Crystal; Space group; Case; Functional; Remark; Result; experimental value
Ba2SrMn2O8; R-3m; -; HSE06; -; maximum atom-resolved spin moment 1.621 Bohr magnetons; -
AgNi2AlO4; I-42m, no. 121; +2.4% biaxial (110) strain at constant perpendicular cell length; HSE06; -; "maximum atom-resolved spin moment 1.754 Bohr magnetons; energy relative to the unstrained structure -114.9 meV/atom; average in-plane stress (σxx + σyy)/2 (tensile > 0) 3.635 GPa"; -
Ba2LaRuO6; P-1, no. 2; under 8 GPa; vdW-DF-cx; not the ground state; maximum atom-resolved spin moment 1.825 Bohr magnetons; Ba2LaRuO6 (P-1) at ambient pressure: ordered moment = 1.96 μB (powder, for Ru, neutron diffraction)
Tl2NiBr5; I4mm, no. 107; -; MS1; -; maximum atom-resolved spin moment 0.960 Bohr magnetons; -
CuAuF4; C2/m, no. 12; -; HSE03; -; maximum atom-resolved spin moment 0.794 Bohr magnetons; -
Ca5VO6; C2/m, no. 12; -1% axial strain in the [010] direction; vdW-DF-C09; not the ground state; maximum atom-resolved spin moment 2.503 Bohr magnetons; -
CsAuMnTe2; Cmme, no. 67; -; PBEsol+U+SOC; not the ground state; "maximum atom-resolved spin moment 4.546 Bohr magnetons; magnitude of the largest atomic orbital magnetic moment 0.011 Bohr magnetons"; -
Cs2MoF5; P4/mmm; -; r2SCANh; not the ground state; maximum atom-resolved spin moment 2.575 Bohr magnetons; -